Simulation summary

- FrScSe2 [P63/mmc], (11-20) surface, 6.0 Å film: hybrid DFT (HSE06) surface formation energy 0.38 J m⁻²
- Fe3Al2 [Fdd2], (010) surface, 6.1 Å film: DFT-PBEsol (remark: doubtful: the cells may differ in a second way, such as a distortion that only some of them made, so their differences needn't come from the stated change) net magnetization 1.20 Bohr magnetons per atom
- CdMg2Zn2O5 [C2]: MACE-MPA-0 (machine-learned potential) arithmetic mean of the Voigt and Reuss shear moduli 35.99 GPa, Hill-averaged Young's modulus 97.13 GPa, highest Gamma-point phonon wavenumber of the calculated cell 497.2 cm⁻¹, ΔE_mix vs. I-4 CdZn4O5 and I-4 CdMg4O5 -6.156 meV/atom, Poisson's ratio (Voigt–Reuss–Hill average) 0.349, speed of sound (longitudinal, polycrystalline) 5.738 km s⁻¹
- MgYSc4Se8 [R3m, No. 160]: LAK electronic DOS in a window of about ±0.4 eV centered on the Fermi energy 0.553 states/eV per atom
- Mg3Y3CuSi2 [P-62m, No. 189], (10-10) facet, 12.4 Å thick film: DFT (r2SCAN) electronic DOS in a window of about ±0.2 eV centered on the Fermi energy 0.476 states/eV per atom
- TiCo [Pnma], (010) surface, 10.2 Å film: DFT (r2SCAN) work function Φ 4.51 eV
- Y5Sb3 [P6_3/mcm, No. 193], In_Sb center, 1 of 12 replaced: PET-OMat-S (machine-learned potential) substitution energy 1.17 eV
- Ag2HgSnTe4 [I-42m, No. 121]: DFT (r2SCAN) unit-cell edge length a 6.517 angstrom, cell length c 12.85 angstrom
- Ca2LaRuO6 [Pc, No. 7], N_O center (site 4 of 6), 1 of 24 replaced: HSE12s (remark: not the ground state) calculated largest spacing between adjacent energy levels near the Fermi level 2.234 eV, calculated HOMO-LUMO energy gap ΔEHL 2.234 eV, total spin magnetic moment of the cell 9 μB, maximum site-projected spin moment 1.979 μB
- AgGeTaO5 [C2/c], neutral Ag vacancy, 32-atom cell, from the pure elements: r2SCAN+rVV10 energy of formation 1.02 eV
- Mg2Au4AgAl [R-3m], neutral Mg vacancy, 32-atom cell, from the pure elements: DFT-PBEsol energy of formation 1.51 eV
- Cu6ZnO8 [Fm-3m, No. 225]: DFT-PBEsol electronic DOS in a window of about ±0.4 eV centered on the Fermi energy 0.468 states/eV per atom
- RbNaHg2Br6 [R-3], (11-20) surface, 14.2 Å film: hybrid DFT (HSE06) (remark: doubtful: the cells may differ in a second way, such as a distortion that only some of them made, so their differences needn't come from the stated change) calculated lowest direct bandgap 3.578 eV
- L12 YPd3 [Pm-3m]: DFT-PBEsol electronic DOS in a window of about ±0.2 eV centered on the Fermi energy 0.542 states/eV per atom, Fermi-surface average of vF 4.212 10⁵ m/s
- Y3Au5 [P-62m, No. 189]: N12 (remark: doubtful: it includes the strain energy of another functional's geometry) E_form -0.69 eV/atom
- VHfNbC3 [P3m1, No. 156]: DFT-PBEsol electronic DOS in a window of about ±0.4 eV centered on the Fermi energy 0.339 states/eV per atom
- ZnReF6 [R-3, No. 148], (11-20) facet, 10.3 Å thick film: DFT (r2SCAN) calculated bandgap energy 1.51 eV
- MnCo7 [Fm-3m, No. 225], neutral C_i center, 32-atom cell, Co-rich growth conditions: r2SCAN+rVV10 energy of formation 1.14 eV
- LaYCu2Si2 [P-3m1, No. 164]: PET-OMat-S (machine-learned potential) (remark: without LO-TO splitting) highest-frequency Γ mode without LO–TO splitting 300 cm⁻¹
- InAu2Sb [R-3m, No. 166]: DFT-PBEsol E_form -0.08 eV/atom
- Cd4SnS3Te2 [R3m, No. 160], (11-20) facet, 4.1 Å thick film: hybrid DFT (HSE06) (remark: doubtful: this k-mesh is coarse for a metal) ionisation energy 5.88 eV
- Y3Cu [P4/mmm, No. 123], (110) facet, 12.2 Å thick film: DFT-PBEsol calculated bandgap energy 0.00 eV
- CsAuI4O12 [C2, No. 5], N_O center (site 3 of 6), 2.78% N doping: hybrid DFT (HSE06) calculated largest spacing between adjacent energy levels near the Fermi level 3.013 eV, calculated HOMO-LUMO energy gap ΔEHL 3.013 eV, total spin magnetic moment of the cell 1 μB, maximum site-projected spin moment 0.738 μB; vs lab value: undoped CsAuI4O12 (C2): band gap = 2.6 eV
- ScPt2Zn2Ga2 [R-3m, No. 166]: r2SCAN-L calculated bandgap energy 0.00 eV